Computed values

r2SCAN run on CoSiTa in P4/nmm finished: volume = 15.3 Å³/atom
r2SCAN run on CoCu in P-3m1 finished: volume = 11.3 Å³/atom
PET-MAD-S 1.6 (machine-learned potential) run on In4N3P in Pm finished: volume = 17.7 Å³/atom
BEEF-vdW run on Ca2GaNi3 in R-3m finished: volume = 16.9 Å³/atom
HSE06 run on CN2O3Ti12 in Cmm2, at 2.5 GPa finished: volume = 12.0 Å³/atom
PBEsol run on silver aluminium sulfide in R3m finished: volume = 18.0 Å³/atom [observed: AgAlS2 (P3m1): volume 18.14 Å³/atom (diffraction)]
HSE06 run on Fe7Re6 in R-3m (remark: doubtful) finished: volume = 13.2 Å³/atom
vdW-DF2 run on AlNaSiTe4 in I-4 finished: volume = 37.7 Å³/atom
vdW-DF2 run on strontium zinc oxide in R-3m, +2% equibiaxial strain in (10-10) finished: volume = 20.6 Å³/atom [observed: unstrained SrZnO2 (Pnma): volume 13.90 Å³/atom (diffraction)]
r2SCAN run on F6PtSr in Fm-3m finished: volume = 20.4 Å³/atom
MS-B86bl run on CaCd3O4 in Cmmm, +1% equibiaxial strain in (001) finished: volume = 13.9 Å³/atom
PBEsol run on LaNbP2 in R-3m finished: volume = 20.0 Å³/atom